{"formula": "MgZnNiPtS4", "sg": "Pm", "xc": "r²SCAN+rVV10", "largest atom-resolved magnetic moment [μ_B]": 1.34, "J_s [T]": 0.00, "abs(P(E_F)) [%]": 0.00, "ferromagnetic stabilization energy relative to the lowest competing magnetic order [meV per magnetic atom]": -208}
{"formula": "Cr3Mn3In2", "sg": "P4/mmm", "xc": "DFT-r2SCAN", "largest atom-resolved magnetic moment [μ_B]": 3.87, "J_s [T]": 0.03, "abs(P(E_F)) [%]": 42}
{"formula": "Cr7Ge", "sg": "#200", "xc": "DFT-r2SCAN", "remark": "the magnetic order is undecided", "largest atom-resolved magnetic moment [μ_B]": 2.47, "J_s [T]": 0.23, "abs(P(E_F)) [%]": 9, "ferromagnetic stabilization energy relative to the lowest competing magnetic order [meV per magnetic atom]": -59}
{"formula": "Mn7Sc2", "sg": "#1", "xc": "DFT-r2SCAN", "largest atom-resolved magnetic moment [μ_B]": 3.74, "J_s [T]": 0.00, "abs(P(E_F)) [%]": 0.00, "ferromagnetic stabilization energy relative to the lowest competing magnetic order [meV per magnetic atom]": -205.2}
{"formula": "BaFe4O7", "sg": "#59", "xc": "DFT-r2SCAN", "largest atom-resolved magnetic moment [μ_B]": 3.59, "J_s [T]": 0.00, "ferromagnetic stabilization energy relative to the lowest competing magnetic order [meV per magnetic atom]": -330}
{"formula": "O'3-NaNiO2", "sg": "#12", "xc": "r²SCAN+U", "largest atom-resolved magnetic moment [μ_B]": 0.99, "J_s [T]": 0.00, "ferromagnetic stabilization energy relative to the lowest competing magnetic order [meV per magnetic atom]": -4.3, "lab value": "ordered moment 1 μB (monoclinic Jahn-Teller distorted layered structure, powder, for Ni, neutron diffraction)"}
{"formula": "Al2O7V2", "sg": "#2", "xc": "DFT-r2SCAN", "remark": "the magnetic order is undecided", "largest atom-resolved magnetic moment [μ_B]": 0.79, "J_s [T]": 0.23, "ferromagnetic stabilization energy relative to the lowest competing magnetic order [meV per magnetic atom]": -1}
{"formula": "MnSb2Ti5", "sg": "#140", "xc": "DFT-r2SCAN", "largest atom-resolved magnetic moment [μ_B]": 2.62, "J_s [T]": 0.11, "abs(P(E_F)) [%]": 23, "ferromagnetic stabilization energy relative to the lowest competing magnetic order [meV per magnetic atom]": 9}
{"formula": "CoS4ScV", "sg": "#143", "xc": "r²SCAN+rVV10", "remark": "the magnetic order is undecided", "largest atom-resolved magnetic moment [μ_B]": 2.15, "J_s [T]": 0.18, "ferromagnetic stabilization energy relative to the lowest competing magnetic order [meV per magnetic atom]": -89}
{"formula": "Al2Mn", "sg": "#123", "xc": "DFT-r2SCAN", "largest atom-resolved magnetic moment [μ_B]": 2.35, "J_s [T]": 0.00, "abs(P(E_F)) [%]": 0.00, "ferromagnetic stabilization energy relative to the lowest competing magnetic order [meV per magnetic atom]": -41.7}
{"formula": "CMoV", "sg": "#12", "xc": "DFT-r2SCAN", "remark": "the magnetic order is undecided", "largest atom-resolved magnetic moment [μ_B]": 0.32, "J_s [T]": 0.00, "abs(P(E_F)) [%]": 0.00, "ferromagnetic stabilization energy relative to the lowest competing magnetic order [meV per magnetic atom]": -3}
{"formula": "Co2NNb4", "sg": "#227", "xc": "DFT-r2SCAN", "largest atom-resolved magnetic moment [μ_B]": 1.41, "J_s [T]": 0.36, "abs(P(E_F)) [%]": 74, "ferromagnetic stabilization energy relative to the lowest competing magnetic order [meV per magnetic atom]": 42}
{"formula": "Ca5Mn8O24Sr3", "sg": "#6", "xc": "DFT-r2SCAN", "largest atom-resolved magnetic moment [μ_B]": 2.39, "J_s [T]": 0.00, "ferromagnetic stabilization energy relative to the lowest competing magnetic order [meV per magnetic atom]": -55}
{"formula": "BaCV", "sg": "#129", "xc": "DFT-r2SCAN", "remark": "the magnetic order is undecided", "largest atom-resolved magnetic moment [μ_B]": 0.10, "J_s [T]": 0.00, "abs(P(E_F)) [%]": 4}
{"formula": "La3V4Fe3", "sg": "P-3m1", "xc": "DFT-r2SCAN", "remark": "the magnetic order is undecided", "largest atom-resolved magnetic moment [μ_B]": 2.55, "J_s [T]": 0.00, "abs(P(E_F)) [%]": 0.00}
{"formula": "CoGaZn", "sg": "#47", "xc": "DFT-r2SCAN", "largest atom-resolved magnetic moment [μ_B]": 1.05, "J_s [T]": 0.00, "abs(P(E_F)) [%]": 0.00, "ferromagnetic stabilization energy relative to the lowest competing magnetic order [meV per magnetic atom]": -36.2}
{"formula": "Sc2SnTe5", "sg": "#12", "xc": "r²SCAN+rVV10", "remark": "the magnetic order is undecided", "largest atom-resolved magnetic moment [μ_B]": 0.11, "J_s [T]": 0.00, "abs(P(E_F)) [%]": 18}
{"formula": "Al2Ge2Mn3Ti", "sg": "#115", "xc": "DFT-r2SCAN", "largest atom-resolved magnetic moment [μ_B]": 3.45, "J_s [T]": 0.00, "abs(P(E_F)) [%]": 0.00, "ferromagnetic stabilization energy relative to the lowest competing magnetic order [meV per magnetic atom]": -23.2}
{"formula": "Ti3Co2NiCuIn", "sg": "Pmm2", "xc": "DFT-r2SCAN", "remark": "the magnetic order is undecided", "largest atom-resolved magnetic moment [μ_B]": 1.45, "J_s [T]": 0.00, "abs(P(E_F)) [%]": 0.00, "ferromagnetic stabilization energy relative to the lowest competing magnetic order [meV per magnetic atom]": -3}
{"formula": "AlCoIr2", "sg": "#123", "xc": "DFT-r2SCAN", "largest atom-resolved magnetic moment [μ_B]": 2.30, "J_s [T]": 0.67, "abs(P(E_F)) [%]": 51, "ferromagnetic stabilization energy relative to the lowest competing magnetic order [meV per magnetic atom]": 87}
{"formula": "BiCuO6V", "sg": "#2", "xc": "r²SCAN+rVV10", "remark": "the magnetic order is undecided", "largest atom-resolved magnetic moment [μ_B]": 0.56, "J_s [T]": 0.03, "abs(P(E_F)) [%]": 92, "ferromagnetic stabilization energy relative to the lowest competing magnetic order [meV per magnetic atom]": 1}
{"formula": "B12Cu6O25", "sg": "#1", "xc": "r²SCAN+U", "remark": "the magnetic order is undecided", "largest atom-resolved magnetic moment [μ_B]": 0.74, "J_s [T]": 0.12, "ferromagnetic stabilization energy relative to the lowest competing magnetic order [meV per magnetic atom]": -1}
{"formula": "MnN2Sc", "sg": "#14", "xc": "DFT-r2SCAN", "largest atom-resolved magnetic moment [μ_B]": 3.28, "J_s [T]": 0.00, "ferromagnetic stabilization energy relative to the lowest competing magnetic order [meV per magnetic atom]": -58.9}
{"formula": "Ca3Sb", "sg": "#82", "xc": "DFT-r2SCAN", "largest atom-resolved magnetic moment [μ_B]": 0.12, "J_s [T]": 0.00, "abs(P(E_F)) [%]": 0.00}
{"formula": "GeIrMn6", "sg": "#225", "xc": "DFT-r2SCAN", "remark": "the magnetic order is undecided", "largest atom-resolved magnetic moment [μ_B]": 3.80, "J_s [T]": 0.69, "abs(P(E_F)) [%]": 17, "ferromagnetic stabilization energy relative to the lowest competing magnetic order [meV per magnetic atom]": -165}
{"formula": "BiRuF7", "sg": "P21/c", "xc": "r²SCAN+rVV10", "remark": "the magnetic order is undecided", "largest atom-resolved magnetic moment [μ_B]": 1.14, "J_s [T]": 0.00, "ferromagnetic stabilization energy relative to the lowest competing magnetic order [meV per magnetic atom]": 0.0}
{"formula": "MnMoN2", "sg": "#160", "xc": "DFT-r2SCAN", "largest atom-resolved magnetic moment [μ_B]": 3.83, "J_s [T]": 0.00, "ferromagnetic stabilization energy relative to the lowest competing magnetic order [meV per magnetic atom]": -235}
{"formula": "KCrSb", "sg": "P4/nmm", "xc": "r²SCAN+rVV10", "largest atom-resolved magnetic moment [μ_B]": 3.80, "J_s [T]": 0.53, "abs(P(E_F)) [%]": 100, "ferromagnetic stabilization energy relative to the lowest competing magnetic order [meV per magnetic atom]": 6}
{"formula": "CuO5TeTi", "sg": "#2", "xc": "r²SCAN+rVV10", "largest atom-resolved magnetic moment [μ_B]": 0.68, "J_s [T]": 0.00, "ferromagnetic stabilization energy relative to the lowest competing magnetic order [meV per magnetic atom]": -1}
{"formula": "TlYNbO2", "sg": "P-3m1", "xc": "DFT-r2SCAN", "remark": "the magnetic order is undecided", "largest atom-resolved magnetic moment [μ_B]": 0.22, "J_s [T]": 0.06, "abs(P(E_F)) [%]": 44, "ferromagnetic stabilization energy relative to the lowest competing magnetic order [meV per magnetic atom]": 0.0}
{"formula": "F4ORhV", "sg": "#9", "xc": "r²SCAN+U", "remark": "the magnetic order is undecided", "largest atom-resolved magnetic moment [μ_B]": 1.51, "J_s [T]": 0.29, "ferromagnetic stabilization energy relative to the lowest competing magnetic order [meV per magnetic atom]": 0.0}
{"formula": "Pb2Au4O8(O2)", "sg": "C2/m", "xc": "r²SCAN+rVV10", "largest atom-resolved magnetic moment [μ_B]": 0.56, "J_s [T]": 0.00, "ferromagnetic stabilization energy relative to the lowest competing magnetic order [meV per magnetic atom]": -1}